Computed values

Task: estimate the PBEsol result for ScTaO4 (Cmc21) (at 6 GPa).
Answer: unit-cell edge length a 3.710 Å, b lattice parameter 15.13 Å, unit cell dimension c 5.117 Å, theoretical density 6.704 g/cc and mean distance to the closest neighbouring atom 1.939 Å

Q: What does PBE give for orthorhombic HfTa2Si6 (C222) (under biaxial strain of +0.8% in the (010) plane)?
A: The unit-cell edge length a is 4.907 Å, the b lattice parameter is 8.351 Å, the unit cell dimension c is 6.731 Å, the theoretical density is 8.535 g/cc, the mean distance to the closest neighbouring atom is 2.615 Å and the minimum distance from Si to its nearest neighbors is 2.590 Å.

Task: estimate the PBEsol result for RuCoNiSi6 (Imm2) (at 8 GPa).
Answer: unit-cell edge length a 3.731 Å, b lattice parameter 5.499 Å, unit cell dimension c 11.34 Å, theoretical density 5.530 g/cc, mean distance to the closest neighbouring atom 2.294 Å and minimum distance from Ni to its nearest neighbors 2.299 Å

Task: estimate the PBEsol result for tetragonal ordered Sn0.1Si0.9 (I-4m2) (-1% [001] uniaxial strain).
Answer: unit-cell edge length a 3.929 Å, unit cell dimension c 27.47 Å, theoretical density 2.908 g/cc, mean distance to the closest neighbouring atom 2.380 Å, minimum distance from Si to its nearest neighbors 2.358 Å and longest Si bond length in the first coordination shell 2.531 Å

Q: What does PBEsol give for baddeleyite-type titanium dioxide (P21/c)?
A: The unit-cell edge length a is 4.784 Å, the b lattice parameter is 4.867 Å, the unit cell dimension c is 5.004 Å, the theoretical density is 4.624 g/cc, the mean distance to the closest neighbouring atom is 1.914 Å and the β (conventional cell) is 100.0 °.
In the lab, it shows a density of 4.72 g/cm³ (akaogiite).

Q: What does PBE give for hexagonal Sm2Fe3Ge (P63/mmc)?
A: The unit-cell edge length a is 5.274 Å and the unit cell dimension c is 8.610 Å.

Q: What does r2SCAN give for rocksalt tin(II) telluride (at 0.5 GPa)?
A: The unit-cell edge length a is 6.334 Å, the theoretical density is 6.437 g/cc, the mean distance to the closest neighbouring atom is 3.167 Å, the minimum distance from Sn to its nearest neighbors is 3.167 Å, the longest Sn bond length in the first coordination shell is 3.167 Å and the volume change is -1.091 %.
Experiment gives SnTe (Fm-3m) at ambient pressure a = 6.313 Å (300 K) and a density of 6.445 g/cm³ (single crystal, 300 K).

Q: What does PBEsol give for VNiCu (Imm2) (+3% uniaxial strain along [001])?
A: The unit-cell edge length a is 2.514 Å, the b lattice parameter is 3.549 Å, the unit cell dimension c is 7.745 Å, the theoretical density is 8.323 g/cc, the mean distance to the closest neighbouring atom is 2.514 Å and the minimum distance from Ni to its nearest neighbors is 2.513 Å.

Task: estimate the PBE result for orthorhombic ordered CdS0.75Te0.25 (Amm2).
Answer: unit-cell edge length a 4.319 Å, b lattice parameter 8.646 Å, unit cell dimension c 12.19 Å, theoretical density 4.912 g/cc, mean distance to the closest neighbouring atom 2.607 Å and minimum distance from S to its nearest neighbors 2.558 Å

Task: estimate the PBEsol result for orthorhombic Fe3Ni3O8 (Imm2) (remark: doubtful).
Answer: unit-cell edge length a 5.607 Å, b lattice parameter 5.745 Å, unit cell dimension c 8.147 Å, theoretical density 5.968 g/cc, mean distance to the closest neighbouring atom 1.889 Å and minimum distance from O to its nearest neighbors 1.857 Å

Task: estimate the r2SCAN result for monoclinic ordered PbSe0.5Te0.5 (Pm) (under biaxial strain of -3% in the (010) plane).
Answer: unit-cell edge length a 7.555 Å, b lattice parameter 4.587 Å, unit cell dimension c 10.74 Å, theoretical density 8.308 g/cc, mean distance to the closest neighbouring atom 3.066 Å and minimum distance from Se to its nearest neighbors 2.995 Å

Task: estimate the r2SCAN result for Nb2Ti6Si7Ge (Pmmm).
Answer: unit-cell edge length a 3.604 Å, b lattice parameter 4.412 Å, unit cell dimension c 15.11 Å, theoretical density 5.131 g/cc, mean distance to the closest neighbouring atom 2.596 Å and minimum distance from Ti to its nearest neighbors 2.551 Å

Task: estimate the LDA result for Mg4As2Se (P4/mmm).
Answer: unit-cell edge length a 5.380 Å, unit cell dimension c 5.292 Å, theoretical density 3.534 g/cc and mean distance to the closest neighbouring atom 2.652 Å

Task: estimate the PBEsol result for monoclinic FeCoB (Cm).
Answer: unit-cell edge length a 7.067 Å, b lattice parameter 4.144 Å, unit cell dimension c 6.990 Å, theoretical density 8.149 g/cc, mean distance to the closest neighbouring atom 2.095 Å and β (conventional cell) 90.09 °

Task: estimate the PBE result for monoclinic Fe2CoNi (Cm) (at 10 GPa).
Answer: unit-cell edge length a 8.248 Å, b lattice parameter 2.466 Å, unit cell dimension c 4.312 Å, theoretical density 8.804 g/cc, mean distance to the closest neighbouring atom 2.445 Å and minimum distance from Ni to its nearest neighbors 2.456 Å

Task: estimate the PBEsol result for wurtzite cadmium telluride (-0.5% [1-100] uniaxial strain).
Answer: unit-cell edge length a 4.554 Å, unit cell dimension c 7.502 Å, theoretical density 5.894 g/cc, mean distance to the closest neighbouring atom 2.798 Å, minimum distance from Cd to its nearest neighbors 2.798 Å and longest Cd bond length in the first coordination shell 2.805 Å
As measured, unstrained CdTe (wurtzite, P63mc) has a = 4.58, c = 7.5 Å and a density of 5.9 g/cm³ (300 K).

Q: What does PBE give for tetragonal ordered Hf0.5Zr0.5O2 (P-4m2) (-0.8% [110] uniaxial strain)?
A: The unit-cell edge length a is 3.595 Å, the unit cell dimension c is 5.262 Å, the theoretical density is 8.150 g/cc, the mean distance to the closest neighbouring atom is 2.069 Å, the minimum distance from O to its nearest neighbors is 2.063 Å and the longest O bond length in the first coordination shell is 2.074 Å.

Q: What does PBE give for orthorhombic MnIrGe (Pnma)?
A: The unit-cell edge length a is 6.090 Å, the b lattice parameter is 3.968 Å and the unit cell dimension c is 7.486 Å.

Q: What does PBE give for hexagonal Cu7Al2Ga2 (P-6m2) (+2% [1-100] uniaxial strain)?
A: The unit-cell edge length a is 4.209 Å, the unit cell dimension c is 10.07 Å, the theoretical density is 6.963 g/cc, the mean distance to the closest neighbouring atom is 2.447 Å, the minimum distance from Ga to its nearest neighbors is 2.418 Å and the longest Ga bond length in the first coordination shell is 2.908 Å.

Q: What does PBE give for Ba2InNbO6 (P4/mmm) (at 3 GPa)?
A: The unit-cell edge length a is 4.144 Å, the unit cell dimension c is 8.438 Å, the theoretical density is 6.628 g/cc, the mean distance to the closest neighbouring atom is 2.185 Å, the minimum distance from In to its nearest neighbors is 2.072 Å and the longest In bond length in the first coordination shell is 2.291 Å.

Task: estimate the PBEsol result for a two-dimensional (2D) nanosheet of ordered MnSe0.75Te0.25.
Answer: unit-cell edge length a 3.631 Å, b lattice parameter 6.997 Å, mean distance to the closest neighbouring atom 2.365 Å and out-of-plane distance between the outermost atoms 3.326 Å

Task: estimate the PBEsol result for triclinic ordered TiSi0.5Ge0.5N2O (P1).
Answer: unit-cell edge length a 5.164 Å, b lattice parameter 5.668 Å, unit cell dimension c 5.688 Å, theoretical density 3.192 g/cc, mean distance to the closest neighbouring atom 1.756 Å and minimum distance from Si to its nearest neighbors 1.649 Å

Q: What does PBEsol give for trigonal ordered CuCl0.5I0.5 (P3m1)?
A: The unit-cell edge length a is 3.993 Å, the unit cell dimension c is 6.513 Å, the theoretical density is 5.343 g/cc and the mean distance to the closest neighbouring atom is 2.369 Å.

Q: What does r2SCAN give for B2 rhodium aluminide (at 12 GPa)?
A: The unit-cell edge length a is 2.929 Å, the theoretical density is 8.585 g/cc, the mean distance to the closest neighbouring atom is 2.536 Å, the minimum distance from Rh to its nearest neighbors is 2.536 Å, the longest Rh bond length in the first coordination shell is 2.536 Å and the volume change is -4.848 %.
When RhAl (CsCl type, Pm-3m) at ambient pressure is measured, a = 2.99 Å. When RhAl (Pm-3m) at ambient pressure is measured, the density is 8.1 g/cm³ (X-ray).

Task: estimate the PBE result for monoclinic Al3B5N8 (C2).
Answer: unit-cell edge length a 11.45 Å, b lattice parameter 4.664 Å, unit cell dimension c 5.467 Å, theoretical density 2.863 g/cc, mean distance to the closest neighbouring atom 1.539 Å and β (conventional cell) 100.9 °

Q: What does PBEsol give for monoclinic ScRh6C2S2 (Pm) (under biaxial strain of +1% in the (100) plane)?
A: The unit-cell edge length a is 6.646 Å, the b lattice parameter is 3.275 Å, the unit cell dimension c is 7.162 Å, the theoretical density is 8.635 g/cc, the mean distance to the closest neighbouring atom is 2.091 Å and the minimum distance from Sc to its nearest neighbors is 2.432 Å.

Task: estimate the PBEsol result for rhombohedral Ba2CoB6O12 (R-3).
Answer: unit-cell edge length a 7.052 Å, unit cell dimension c 16.45 Å, theoretical density 4.151 g/cc and mean distance to the closest neighbouring atom 1.520 Å
Experiment gives it a = 7.072, c = 16.738 Å (diffraction structure determination).

Q: What does r2SCAN give for palladium (Pd)?
A: The unit-cell edge length a is 3.914 Å, the theoretical density is 11.79 g/cc and the mean distance to the closest neighbouring atom is 2.768 Å.
Experimentally, it has a = 3.891 Å and a density of 12 g/cm³ (near STP).

Task: estimate the PBE result for monoclinic ordered Sc0.375In0.25Al0.375N (Cm).
Answer: unit-cell edge length a 9.812 Å, b lattice parameter 4.481 Å, unit cell dimension c 8.875 Å, theoretical density 5.322 g/cc, mean distance to the closest neighbouring atom 2.093 Å and β (conventional cell) 116.9 °

Q: What does PBE give for L10 NiPd?
A: The unit-cell edge length a is 2.712 Å, the unit cell dimension c is 3.607 Å, the theoretical density is 10.34 g/cc, the mean distance to the closest neighbouring atom is 2.632 Å and the minimum distance from Pd to any other atom is 2.632 Å.

Task: estimate the PBEsol result for CuPt-ordered In0.5Ga0.5As (R3m) (under biaxial strain of -2% in the (0001) plane).
Answer: unit-cell edge length a 4.073 Å, unit cell dimension c 20.65 Å, theoretical density 5.615 g/cc, mean distance to the closest neighbouring atom 2.482 Å, minimum distance from Ga to its nearest neighbors 2.442 Å and longest Ga bond length in the first coordination shell 2.480 Å

Q: What does PBE+U give for trigonal La3Cr5TiO14 (P321)?
A: The unit-cell edge length a is 8.136 Å and the unit cell dimension c is 5.380 Å.